DFT results

wurtzite ZnO (space group P63mc), (10-10) surface, 5.6 Å film
functional: LDA+U
E_vac − E_CBM: 4.9 eV
measured: electron affinity 4.6 eV ((10-10) face)

La2Sn (space group P63/mmc)
functional: GGA-PBE
formation energy per atom: -0.6 eV/atom

anatase (TiO2), (110) face, thickness t = 5.3 Å
functional: MACE-MPA-0 (machine-learned potential)
surface energy σ: 0.9 J/m²
measured: TiO2 (anatase, I41/amd): mean surface energy 0.74 J/m² (anhydrous surface)

BN (space group No. 187)
functional: rev-vdW-DF2
atomic volume: 9 A^3/atom
measured: BN (F-43m): volume 5.91 Å³/atom (diffraction)